DFT results

Calculations on Zr3Rh4Ni [P4/mmm] with PBEsol yield a volume of 15.9 Å³ per atom.
Calculations on tetragonal PbGe$_{4}$Se$_{3}$Te$_{2}$ [I4mm] with r2SCAN yield a volume of 26.6 Å³ per atom.
Calculations on tetragonal PbSnTe$_{2}$ [P4/mmm] with MS-PBEl yield a volume of 33.2 Å³ per atom.
Calculations on USn [R-3m] with r2SCAN yield a volume of 23.8 Å³ per atom.
With PBEsol, we obtain for monoclinic Ta$_{5}$Rh [C2/m] a volume of 16.9 Å³ per atom.
Calculations on Ti7As [I4/mmm] with GFN1-xTB (tight binding) yield a volume of 17.4 Å³ per atom.
With HSE06+D3, we obtain for rhombohedral LaClAt$_{2}$ [R3m] a volume of 40.0 Å³ per atom.
Calculations on NbRu2 [P63/mmc] with r2SCAN yield a volume of 15.4 Å³ per atom.
With MACE-MPA-0 (machine-learned potential), we obtain for rhombohedral BaCa$_{3}$Au$_{6}$Cu$_{2}$ [R3m] a volume of 21.7 Å³ per atom.
With SevenNet-0 (machine-learned potential), we obtain for hexagonal CePdSi [P6$_{3}$/mmc] a volume of 20.6 Å³ per atom.
Calculations on wurtzite copper(I) hydride (-2.4% (0001) biaxial strain) with PBEsol yield a volume of 7.6 Å³ per atom. Measurements on unstrained CuH (P63mc) find a volume of 8.36 Å³/atom (diffraction).
With PBEsol, we obtain for tetragonal Nb$_{5}$Te$_{4}$ [I4/m] a volume of 21.1 Å³ per atom. Measurements on it find a volume of 21.63 Å³/atom (diffraction).